{"compound": "LaAlGeN2O2", "space_group": "P3m1, no. 156", "method": "MACE-MPA-0 (machine-learned potential)", "formation energy per atom [eV atom⁻¹]": -1.28}
{"compound": "MgCu2SiSSe3", "space_group": "Cm", "method": "DFT-LDA", "remark": "doubtful: it includes the strain energy of another functional's geometry", "formation energy per atom [eV atom⁻¹]": -0.57}
{"compound": "Mg2ScNi9", "space_group": "R-3m, no. 166", "method": "MACE-MPA-0 (machine-learned potential)", "formation energy per atom [eV atom⁻¹]": -0.25}
{"compound": "SrPdBr6", "space_group": "R-3, no. 148", "method": "TPSS", "remark": "doubtful: it includes the strain energy of another functional's geometry", "formation energy per atom [eV atom⁻¹]": -0.94}
{"compound": "Ni6PdCo", "space_group": "P4/mmm, no. 123", "method": "WC", "remark": "doubtful: it includes the strain energy of another functional's geometry", "formation energy per atom [eV atom⁻¹]": 0.02}
{"compound": "Ba2Al2O5", "space_group": "P4/mmm, no. 123", "method": "HSE", "formation energy per atom [eV atom⁻¹]": -2.89}
{"compound": "Mn4P3", "space_group": "C2/m", "method": "r²SCAN", "remark": "doubtful", "formation energy per atom [eV atom⁻¹]": -0.53}
{"compound": "MoCo3Si4", "space_group": "R3", "method": "r²SCAN", "formation energy per atom [eV atom⁻¹]": -0.31}
{"compound": "Ba2BiPbS6", "space_group": "P4/mmm, no. 123", "method": "GGA-PBEsol", "formation energy per atom [eV atom⁻¹]": -0.81}
{"compound": "Ba4SSe3", "space_group": "R-3m", "method": "DFT-LDA", "remark": "doubtful: it includes the strain energy of another functional's geometry", "formation energy per atom [eV atom⁻¹]": -2.09}
{"compound": "GaS", "space_group": "Pnnm, no. 58", "system": "P21/c symmetry prior to optimization", "method": "GGA-PBEsol", "formation energy per atom [eV atom⁻¹]": -0.60, "measured": "GaS (P63/mmc): formation enthalpy = -210 kJ/mol (298 K)"}
{"compound": "MgTiN2", "space_group": "I41/amd", "method": "GGA-PBEsol", "formation energy per atom [eV atom⁻¹]": -1.46}
{"compound": "SnSiMn6Ge4", "space_group": "P6/mmm, no. 191", "method": "MACE-MPA-0 (machine-learned potential)", "formation energy per atom [eV atom⁻¹]": -0.11}
{"compound": "AgGaSTe", "space_group": "P3m1, no. 156", "method": "rev-vdW-DF2", "formation energy per atom [eV atom⁻¹]": -0.01}
{"compound": "MnRh2WO8", "space_group": "P2/m, no. 10", "method": "OFR2", "remark": "doubtful: it includes the strain energy of another functional's geometry", "formation energy per atom [eV atom⁻¹]": -1.53}
{"compound": "In5GaN3As3", "space_group": "Cm", "method": "r²SCAN", "formation energy per atom [eV atom⁻¹]": -0.10}